Simulation summary

According to r2SCAN, CdCu2GeSeS3 [Cm] has a maximum directional lattice thermal conductivity at 300 K from the Boltzmann transport equation with r2SCAN of 4.62 W/m·K.

According to r2SCAN+rVV10, monoclinic K$_{3}$Hg$_{4}$F$_{12}$ [Pm, No. 6] has a net spin moment of 0.00 Bohr magnetons per atom.

According to HSE06, tetragonal TiSiO$_{4}$ [I4$_{1}$/amd, No. 141] (temperature: 300) has a κ$_{L}$ along the highest-κ$_{L}$ direction (BTE, HSE06, 300 K) of 8.37 W/m·K, a mean phonon thermal conductivity κ$_{ph}$ at 300 K for isotopically pure material (Boltzmann transport, HSE06) of 7.94 W/m·K, a relative contribution of four-phonon processes to the scattering of heat-carrying modes at 300 K, from the Boltzmann transport equation with HSE06 of 9.5 %, a phonon MFP at 50% of cumulative κ$_{L}$ at 300 K from the HSE06 Boltzmann transport equation of 9.2 nm, a phonon thermal conductivity along a at 300 K from the BTE with HSE06 force constants of 8.37 W/m·K and a phononic thermal conductivity κ$_{ph}$ parallel to the crystallographic b axis at 300 K from the BTE at the HSE06 level of 8.37 W/m·K.

According to G0W0@r2SCAN, ThRb3F7 [Cm] has a theoretical smallest vertical QP gap minus fundamental QP gap (G₀W₀ without e–h interaction) of 0.02 eV.

According to PBEsol, CaLaGe3 [Fmmm] has a D$_{calc}$ of 5.29 g cm⁻³, an energy relative to competing phases of 42 meV per atom and a D(E$_{F}$) of 0.21 per eV per atom.

At the r2SCAN, with independent particles level, hexagonal CoAl$_{6}$Si$_{2}$ [P$\bar{6}$2m, No. 189] shows a film k at 193 nm of 2.52 and a n (film, λ = 193 nm) of 0.56.

According to Ziman's formula (on r2SCAN's electron-phonon coupling, with PBEsol's spin-orbit correction), monoclinic Ta$_{6}$Mo [C2/m, No. 12] has a phonon-limited TCR at 300 K (r2SCAN, including any SOC correction) of 0.353 % per K.

According to r2SCAN, TbPdAl [P-62m] (remark: 4f moments left out) has a net spin moment of 0.00 Bohr magnetons per atom.

At the r2SCAN level, cubic Hf$_{3}$GeO$_{8}$ [P$\bar{4}$3m, No. 215] shows a D$_{calc}$ of 9.57 g cm⁻³, an energy relative to competing phases of 13 meV per atom and a cohesive energy (E$_{coh}$) of 7.11 eV atom⁻¹.

At the r2SCAN level, the (11-23) surface of Y3CoO6 [R-3] (no spin) (remark: may be polar) shows a γ$_{surf}$ of 1.43 J m-2.

At the Ziman's formula (on r2SCAN's electron-phonon coupling, with PBEsol's spin-orbit correction) level, hexagonal Ta$_{2}$N [P$\bar{3}$1m, No. 162] shows a phonon-limited (1/ρ)(dρ/dT) at T = 300 K of 0.371 % per K.

At the G0W0@r2SCAN (with r2SCAN's spin-orbit coupling added) level, pyrite-type CdSe$_{2}$ [Pa$\bar{3}$, No. 205] shows a theoretical lowest direct energy gap at the G0W0 level including spin–orbit interaction of 1.85 eV and a theoretical energy difference between the lowest direct and fundamental quasiparticle gaps (G₀W₀ including spin–orbit coupling) of 0.24 eV.

At the Eliashberg theory (on r2SCAN's linear response, with PBEsol's spin-orbit correction) level, monoclinic Hf$_{4}$Zn$_{2}$O [C2/m, No. 12] shows a r2SCAN electronic specific heat coefficient γ, including any spin-orbit correction of 18.58 mJ/(mol K²), an anisotropic Migdal–Eliashberg critical temperature T$_{c}$ (r²SCAN, SOC-corrected where applicable) of 3.8 K, a total EPC strength of 0.71, a superconducting transition temperature from isotropic Eliashberg theory of 3.7 K, a r2SCAN Fermi-surface spread of the superconducting gap Δ$_{k}$, including any spin-orbit correction of 29 % and an intrinsic London penetration depth from r²SCAN, with any correction for spin-orbit coupling of 66 nm.

According to PBE0, tetragonal Sr$_{2}$GaTaO$_{6}$ [I4/m, No. 87] has a theoretical band gap of 6.51 eV.

According to the Boltzmann equation for a metal (on r2SCAN's electron-phonon coupling, with PBEsol's spin-orbit correction), monoclinic Sc$_{3}$Hf$_{2}$N$_{4}$ [C2/m, No. 12] has an electron mean free path λ at 300 K (r2SCAN, with any SOC correction) of 5.1 nm, a phonon contribution to the electrical resistivity at 300 K at the r2SCAN level, with any spin-orbit coupling (SOC) correction included of 55.12 uOhm cm, an electrical resistivity of a square nanowire 8 nm wide at 300 K (r2SCAN, with any SOC correction) of 69.8 uOhm cm, a r2SCAN Drude scattering time τ of electrons at 300 K, including any SOC correction of 10.6 fs, a resistivity anisotropy ρ$_{max}$/ρ$_{min}$ (r2SCAN, with any spin-orbit correction) of 1.48 and a r2SCAN electron-phonon resistivity at 300 K in the lowest-resistivity direction, including any SOC correction of 46.68 uOhm cm.

At the r2SCAN level, Hg3SeS2 [Cc] shows a D$_{calc}$ of 7.60 g cm⁻³, an energy relative to competing phases of 26 meV per atom and a cohesive energy (E$_{coh}$) of 1.85 eV atom⁻¹.

At the r2SCAN level, the (331) surface of PtPb2 [Fm-3m] shows a work function φ of 4.01 eV.

According to r2SCAN, tetragonal K$_{2}$ZnSnTe$_{4}$ [I$\bar{4}$2m, No. 121] has a maximum directional lattice thermal conductivity at 300 K from the Boltzmann transport equation with r2SCAN of 2.19 W/m·K.

At the r2SCAN level, a (20$\bar{1}$)-oriented monoclinic Pd$_{4}$AuB surface [C2/c, No. 15] shows a work function φ of 5.17 eV.

At the r2SCAN+rVV10 level, W2CuYO8 [P2/c] shows a D$_{calc}$ of 7.51 g cm⁻³, an energy relative to competing phases of 15 meV per atom and a cohesive energy (E$_{coh}$) of 6.51 eV atom⁻¹.

At the r2SCAN level, orthorhombic Sc$_{7}$In$_{3}$N$_{2}$ [Cmmm, No. 65] shows a D$_{calc}$ of 5.11 g cm⁻³, an energy relative to competing phases of 34 meV per atom, a cohesive energy (E$_{coh}$) of 4.86 eV atom⁻¹ and a D(E$_{F}$) of 0.47 per eV per atom.

According to r2SCAN+U, cubic perovskite KUO$_{3}$ has a formation energy of -3.18 eV atom⁻¹. Measurements on it find a formation enthalpy of -1522.9 kJ/mol (powder, 298.15 K, solution calorimetry).

At the r2SCAN+rVV10, quasi-harmonic to first order level, cubic LiSn$_{4}$Se$_{8}$ [F$\bar{4}$3m, No. 216] shows a r²SCAN mean coefficient of linear thermal expansion (CLTE) between 300 and 1000 K of 13.7 ×10⁻⁶ K⁻¹, an isochoric temperature derivative of pressure at 300 K from r2SCAN of 1.64 MPa/K, a r2SCAN Grüneisen parameter γ at 300 K of 1.07 and a direction-averaged linear expansion coefficient α$_{L}$(300 K) computed with the r2SCAN functional of 12.9 ×10⁻⁶ K⁻¹.

According to r2SCAN+rVV10, a (010)-oriented monoclinic LaMoO$_{4}$ surface [P2$_{1}$/c, No. 14] has a γ$_{surf}$ of 0.94 J m-2.

At the r2SCAN+rVV10 level, orthorhombic TaFeSi [Pnma, No. 62] shows an average volume per atom of 13.5 Å^3/atom.

According to r2SCAN, tetragonal PrNi$_{2}$Sn$_{2}$ [I4/mmm, No. 139] has an average volume per atom of 20.4 Å^3/atom.

At the Boltzmann equation in r2SCAN+rVV10, with Rb's mass set to 39 level, tetragonal RbLiZnS$_{2}$ [I$\bar{4}$m2, No. 119] (temperature: 300, grain: 50, mass of: Rb, mass: 39.0) shows an orientation-averaged phonon thermal conductivity at 300 K from the Boltzmann transport equation using r²SCAN and a modified mass for one element of 4.19 W/m·K, a phonon thermal conductivity κ$_{ph}$ in the highest-κ direction at 300 K, from the Boltzmann equation with r2SCAN and a modified mass for one element of 5.21 W/m·K, a κ$_{lat}$ along the lowest-conductivity axis (T = 300 K, BTE, r²SCAN, mass of one atomic species changed) of 2.14 W/m·K, a κ$_{L}$,max/κ$_{L}$,min at 300 K (r²SCAN, BTE, mass of one element modified) of 2.43, a mean phonon thermal conductivity of the isotopically pure crystal at 300 K from the Boltzmann transport equation in r2SCAN, with the mass of one element altered of 4.29 W/m·K and a mean phonon Γ/ω at 300 K (r2SCAN BTE, atomic mass of one species altered) of 1.70 %.

According to r2SCAN with the coupling to phonons, monoclinic Nd$_{2}$BC [C2/m, No. 12] has a r2SCAN Sommerfeld coefficient of 7.66 mJ/(mol K²).

According to isotropic Eliashberg theory in r2SCAN, trigonal Zr$_{2}$O [P312, No. 149] has a superconducting critical temperature T$_{c}$ (isotropic Migdal–Eliashberg, r2SCAN, with any spin–orbit coupling correction) of 3.6 K.

At the r2SCAN+rVV10 level, tetragonal CdZnPb$_{2}$As$_{4}$ [I$\bar{4}$, No. 82] shows a K$_{0}$ of 55 GPa.

According to r2SCAN, L12 MnPd$_{3}$ [Pm$\bar{3}$m, No. 221] has an average volume per atom of 14.8 Å^3/atom. In the lab, MnPd3 (I4/mmm) shows a volume of 14.83 Å³/atom (diffraction).

According to r2SCAN, a (010)-oriented orthorhombic LiNd$_{2}$S$_{3}$ surface [Immm, No. 71] has a work function φ of 2.65 eV.